Simulation summary

We ran r2SCAN on LaAg [Cmcm, orthorhombic] (remark: without LO-TO splitting) and found that its top zone-centre optical mode is 111 cm⁻¹.

We ran PET-OMat-S (machine-learned potential) on Mo6Sn2O [Fm-3m] and found that its polycrystalline longitudinal sound velocity is 4.897 km s⁻¹, its polycrystalline transverse sound velocity is 2.312 km s⁻¹ and its elastic-constant Debye temperature TD is 307.1 K.

When Rb2SF4Br2 [I4/mmm, tetragonal] is calculated with HSE06, the computed minimum vertical band gap is 1.971 eV.

When ScPt2Sn [P4/mmm] is calculated with OFR2, the ΔHf is -0.84 eV per atom.

We ran mBEEF on MnVCo6Ga4 [C2/m, monoclinic] (remark: doubtful: it includes the strain energy of another functional's geometry) and found that its mixing energy relative to MnCo3Ga2 and VCo3Ga2 in the Cmmm structure is -20.51 meV/atom.

When KLi2F3 [I4/mmm] is calculated with evGW@r²SCAN, the computed E_gap is 12.77 eV.

In experiments on NaInS2 (rhombohedral layered, R-3m), the highest zone-centre phonon is 293 cm⁻¹ (film, 300 K, Raman). We ran PBEsol on NaInS2 [R-3m, rhombohedral] (remark: without LO-TO splitting) and found that its top zone-centre optical mode is 284 cm⁻¹.

We ran LDA on W6GeSi2 [P-62m, hexagonal] and found that its ΔHf is 0.04 eV per atom.

When La2Ru3Co [R-3m, rhombohedral] is calculated with PBEsol, the a is 5.300 Å, the unit cell dimension c is 13.04 Å, the ρ is 10.05 g/cm³ and the mean nearest-neighbour (NN) spacing is 2.803 Å.

We ran r2SCAN on Ti2NiGa [P4/mmm, tetragonal] and found that its resistivity–mean free path product in the basal plane is 9.623 10⁻¹⁶ Ω m².

We ran HSE06 on Bi5SbWO12 [P1, triclinic] and found that its computed E_gap is 3.25 eV.

When Se [P3121] (+1.5% shear strain between [11-20] and [0001]) is calculated with r²SCAN+D3(BJ), the strain energy Es is 0.416 meV/atom and the shearing stress (τ) is 0.328 GPa.